Calculated properties

Calculations on Al1 In3 N1 P1 Sb2 in #6 with MACE-MPA-0 (machine-learned potential) yield a shear modulus (Hill average) of 20.14 GPa, a Young's modulus (Hill average) of 54.09 GPa, a highest zone-centre vibration of the computed cell of 598.5 cm⁻¹, a Poisson's ratio (Hill average) of 0.343, a longitudinal speed of sound in a polycrystal of 3.953 km/s and a transverse speed of sound in a polycrystal of 1.932 km/s.
Calculations on As2 Cr1 in #187 with BEEF-vdW yield a shear modulus (Hill average) of 44.01 GPa, a Young's modulus (Hill average) of 113.7 GPa, an elastic constant C11 of 120.1 GPa, an elastic constant C12 of 67.64 GPa, an elastic constant C13 of 52.34 GPa and an elastic constant C33 of 265.4 GPa.
Calculations on Cd2 Mg1 Se1 Te2 in #156 with PET-OMAD-S (machine-learned potential) yield a shear modulus (Hill average) of 13.08 GPa, a Young's modulus (Hill average) of 35.41 GPa, an elastic constant C11 of 62.92 GPa, an elastic constant C12 of 32.42 GPa, an elastic constant C13 of 27.39 GPa and an elastic constant C33 of 63.90 GPa.
Calculations on N2 W1 Zn1 in #194 with DFT (PBEsol) yield a shear modulus (Hill average) of 117.8 GPa, a Young's modulus (Hill average) of 311.1 GPa, an elastic constant C11 of 574.7 GPa, an elastic constant C12 of 208.6 GPa and an elastic constant C13 of 140.9 GPa.
With PET-OMAD-S (machine-learned potential), we obtain for ordered Sn0.2Si0.8C in #82 a shear modulus (Hill average) of 143.8 GPa, a Young's modulus (Hill average) of 346.7 GPa, an elastic constant C11 of 357.6 GPa, an elastic constant C12 of 98.01 GPa, an elastic constant C13 of 130.5 GPa and an elastic constant C33 of 331.6 GPa.
Calculations on Ir3 Ni1 Sc4 in #139 with PET-OMat-S (machine-learned potential) yield a shear modulus (Hill average) of 57.85 GPa, a Young's modulus (Hill average) of 153.2 GPa, an elastic constant C11 of 229.4 GPa, an elastic constant C12 of 91.79 GPa, an elastic constant C13 of 118.3 GPa and an elastic constant C33 of 191.8 GPa.
With B3LYP+SOC, we obtain for CsAgC2 in P4/mmm a shear modulus (Hill average) of 10.31 GPa, a Young's modulus (Hill average) of 26.69 GPa, an elastic constant C11 of 20.27 GPa, an elastic constant C12 of 9.13 GPa, an elastic constant C13 of 1.07 GPa and an elastic constant C33 of 201.1 GPa.
With PET-MAD-S 1.6 (machine-learned potential), we obtain for Sr4SbBiO in I4mm a shear modulus (Hill average) of 27.34 GPa, a Young's modulus (Hill average) of 65.69 GPa, an elastic constant C11 of 84.13 GPa, an elastic constant C12 of 19.15 GPa, an elastic constant C13 of 18.21 GPa and an elastic constant C33 of 56.37 GPa.
Calculations on Au1 I1 Rb2 in #166 with GAM yield a shear modulus (Hill average) of 5.01 GPa, a Young's modulus (Hill average) of 12.89 GPa, an elastic constant C11 of 16.40 GPa, an elastic constant C12 of 5.75 GPa and an elastic constant C13 of 8.11 GPa.
With DFT (PBEsol), we obtain for SrBiPO6 in P312 a shear modulus (Hill average) of 47.57 GPa, a Young's modulus (Hill average) of 123.9 GPa, an elastic constant C11 of 232.4 GPa, an elastic constant C12 of 120.8 GPa and an elastic constant C13 of 51.16 GPa.
Calculations on Ca3Cd2As4 in C2/m with PET-OMat-S (machine-learned potential) yield a shear modulus (Hill average) of 21.19 GPa, a Young's modulus (Hill average) of 54.60 GPa, a Poisson's ratio (Hill average) of 0.288, a longitudinal speed of sound in a polycrystal of 3.844 km/s, a transverse speed of sound in a polycrystal of 2.097 km/s and an elastic Debye temperature of 239.2 K.
With PET-OMat-S (machine-learned potential), we obtain for Al3 Mo2 Ni1 in #166 a shear modulus (Hill average) of 109.5 GPa, a Young's modulus (Hill average) of 266.7 GPa, an elastic constant C11 of 279.6 GPa, an elastic constant C12 of 55.07 GPa, an elastic constant C13 of 101.3 GPa and an elastic constant C33 of 377.6 GPa.
With MACE-MPA-0 (machine-learned potential), we obtain for Al2 As2 Ga3 P3 in #44 a shear modulus (Hill average) of 41.71 GPa, a Young's modulus (Hill average) of 107.1 GPa, a Poisson's ratio (Hill average) of 0.284, a Vickers hardness (empirical estimate) of 6.298 GPa, a longitudinal speed of sound in a polycrystal of 5.997 km/s and a transverse speed of sound in a polycrystal of 3.293 km/s.
Calculations on cinnabar-type HgSe with DFT (r2SCAN) yield a shear modulus (Hill average) of 10.67 GPa, a Young's modulus (Hill average) of 26.24 GPa, an elastic constant C11 of 27.55 GPa, an elastic constant C12 of 5.73 GPa and an elastic constant C13 of 10.97 GPa. In experiments on HgSe (F-43m), the shear modulus is 14.8 GPa (isotropic average of measured elastic constants).
Calculations on Hf1 In3 Sc3 Se8 in #166 with DFT (PBEsol) yield a shear modulus (Hill average) of 27.61 GPa, a Young's modulus (Hill average) of 67.31 GPa, an elastic constant C11 of 84.27 GPa, an elastic constant C12 of 20.56 GPa, an elastic constant C13 of 20.27 GPa and an elastic constant C33 of 69.67 GPa.
Calculations on LiGaSTe in I212121 with PET-OMAD-S (machine-learned potential) yield a shear modulus (Hill average) of 17.52 GPa, a Young's modulus (Hill average) of 45.08 GPa, a Poisson's ratio (Hill average) of 0.287, a longitudinal speed of sound in a polycrystal of 3.779 km/s, a transverse speed of sound in a polycrystal of 2.066 km/s and an elastic Debye temperature of 238.1 K.